UCuP2 (I4/mmm): calculated and measured properties

Net moment: calculated: HSE12s 0.494 μB/atom; HSE06 hybrid DFT 0.495 μB/atom; v2-sregTM 0.477 μB/atom; DFT-LDA 0.346 μB/atom; DFT (PBE) 0.472 μB/atom; OFR2 0.439 μB/atom; r2SCAN meta-GGA 0.57 μB/atom; HISS 0.494 μB/atom; DFT (PBEsol) 0.401 μB/atom; AM05 0.386 μB/atom; LDA (VWN) 0.375 μB/atom | expt.: 0.245 μB (saturation moment per atom, single crystal, magnetisation)
Lattice constant a: calculated: DFT (PBEsol) 3.722 Å | expt.: 3.803 Å (tabulated in-plane U-U distance)